MgZnS2 (Pmc21) was studied in LAK (remark: doubtful: it includes the strain energy of another functional's geometry), where its energy of formation equals -1.40 eV per atom.
Within GGA-PBEsol, BaPtSnSi2 (I4mm) is found to have an elastic constant C33 of 145.4 GPa, an elastic constant C44 of 50.10 GPa, a highest zone-centre vibration of the computed cell of 292.4 cm⁻¹, an energy of mixing from BaPtSn3 and BaPtSi3 in the I4mm structure of 44.89 meV/atom, a Poisson's ratio (Hill average) of 0.282 and a longitudinal speed of sound in a polycrystal of 4.409 km/s.
Zr2CTe (P63/mmc) was studied in r2SCAN+SOC, where its density of states within about 0.2 eV of the Fermi level equals 0.240 states/eV per atom.
Na2CaSnSTe3 (Cm) (biaxially strained by +2% in the (100) plane) was studied in r²SCAN, where its lowest optical phonon at the zone centre (negative if imaginary) equals 32.79 cm⁻¹, its mean electronic relative permittivity equals 4.487 and its long-wavelength refractive index (mean over directions) equals 2.118.
KInS3 (Cmc21) was studied in GGA-PBEsol, where its hole mass (harmonic mean over directions) equals 0.407 m_e.
As measured, SiO2 (P42/mnm) has an optical gap of 8.75 eV (single crystal, 290 K, optical absorption threshold). SiO2 (Pna21) was studied in HSEsol, where its calculated smallest direct gap equals 7.568 eV.
Within MACE-MPA-0 (machine-learned potential), Ni7Ag (Fm-3m) is found to have a volume of 11.8 Å³ per atom.
Within HISS, Nb4S3Se2Te3 (P3m1) is found to have a calculated band gap of 0.00 eV.
Within GGA-PBEsol, Ba2SrMg (P4/mmm) (on the lattice of Ba2SrZn) is found to have a resistivity from phonons at 300 K (in the basal plane) of 66.13 μΩ cm, a resistivity from phonons at 300 K (along c) of 197.1 μΩ cm, an electron-phonon coupling constant λ of 0.635 and an electrons' mean free path at 300 K of 3.149 nm.
Within r2SCAN+SOC, Mo2RhAl9 (P312) is found to have an energy of formation of -0.32 eV per atom.
Within r²SCAN, YNbN2 (R-3m) is found to have a resistivity times mean free path, ρλ (in the basal plane) of 9.088 10⁻¹⁶ Ω m² and a resistivity times mean free path, ρλ (along c) of 18.30 10⁻¹⁶ Ω m².
Within DFT-LDA, TiSi3C4 (Pmm2) is found to have a volume of 10.8 Å³ per atom.
Within HSE, Y2Ag2Te (P-6m2) is found to have a lowest optical phonon at the zone centre (negative if imaginary) of 43.42 cm⁻¹.
Zn3RhGa2 (Immm) was studied in HSE, where its calculated band gap equals 0.00 eV.
Ca3InO (Pm-3m) was studied in MACE-MPA-0 (machine-learned potential), where its shear modulus (Hill average) equals 27.07 GPa, its Young's modulus (Hill average) equals 68.72 GPa, its elastic constant C11 equals 64.85 GPa, its elastic constant C12 equals 42.09 GPa, its elastic constant C44 equals 47.73 GPa and its Poisson's ratio (Hill average) equals 0.269.
MgGa2SiN4 (I-42m) (biaxially strained by -3% in the (001) plane) was studied in GGA-PBEsol, where its volume equals 10.7 Å³ per atom.
Sc3Ga (Pm-3m) was studied in DFT-LDA, where its density of states within about 0.2 eV of the Fermi level equals 1.469 states/eV per atom, its mean Fermi velocity equals 2.037 10⁵ m/s, its shear modulus (Hill average) equals 43.97 GPa, its Young's modulus (Hill average) equals 110.4 GPa, its elastic constant C11 equals 122.8 GPa and its elastic constant C12 equals 51.48 GPa.
Within BEEF-vdW, Pb2CdSe2Te (P3m1) is found to have a volume of 30.4 Å³ per atom.
NaRbBi2S4 (C2) was studied in TASK, where its hole mass (harmonic mean over directions) equals 1.501 m_e.
Within N12, MoAs (P4/nmm) is found to have a volume of 15.0 Å³ per atom.
Within GGA-PBEsol, Sc2InAlN4 (P3m1) is found to have an energy of formation of -1.20 eV per atom.
Within DFT-LDA, Al2SeS (Cm) is found to have a mean electron mass of 0.46 electron masses.
Within PET-MAD-S 1.6 (machine-learned potential), InScAl3N5 (R3m) is found to have a lowest optical phonon at the zone centre (negative if imaginary) of 75.81 cm⁻¹.
NiAlGe (F-43m) (+0.8% strain applied along the [110] axis) was studied in GGA-PBEsol, where its lowest optical phonon at the zone centre (negative if imaginary) equals 209.1 cm⁻¹.
Within r²SCAN, RbLaIn2Cl6 (R3) (biaxially strained by -0.8% in the (10-10) plane) is found to have a lowest optical phonon at the zone centre (negative if imaginary) of 34.10 cm⁻¹, a mean electronic relative permittivity of 3.096 and a long-wavelength refractive index (mean over directions) of 1.760.
Within SevenNet-l3i5 (machine-learned potential), Ca2AlNbO6 (I4/m) is found to have a lowest optical phonon at the zone centre (negative if imaginary) of -113.9 cm⁻¹.
Within GGA-PBEsol, Rb2Li2ThO4 (C2/m) is found to have a lowest optical phonon at the zone centre (negative if imaginary) of 52.42 cm⁻¹, a mean electronic relative permittivity of 3.327 and a long-wavelength refractive index (mean over directions) of 1.824.
Within GFN1-xTB (tight binding), In5P4As (I-4) is found to have a shear modulus (Hill average) of 23.19 GPa, a Young's modulus (Hill average) of 62.13 GPa, an elastic constant C11 of 90.36 GPa, an elastic constant C12 of 48.76 GPa, an elastic constant C13 of 54.18 GPa and an elastic constant C33 of 85.76 GPa.
Within r²SCAN, zinc-blende MgSe (F-43m) (biaxially strained by -0.75% in the (110) plane) is found to have a lowest optical phonon at the zone centre (negative if imaginary) of 276.8 cm⁻¹, a mean lattice thermal conductivity at 300 K of 27.24 W/(m K) and a mean lattice thermal conductivity at 300 K with a single isotope of each element of 30.13 W/(m K).
Al2VAsO8 (F-43m) was studied in GGA-PBEsol, where its static permittivity equals 12.0.
Within rVV10, Ta2Se (P4/nmm) is found to have a density of states within about 0.2 eV of the Fermi level of 0.718 states/eV per atom.
HfSeS (P-3m1) (4 + 4 superlattice) was studied in rev-vdW-DF2, where its mean lattice thermal conductivity at 300 K equals 7.633 W/(m K), its lattice thermal conductivity across the c axis at 300 K equals 10.78 W/(m K), its lattice thermal conductivity along the c axis at 300 K equals 1.330 W/(m K) and its mean lattice thermal conductivity at 300 K with a single isotope of each element equals 7.713 W/(m K).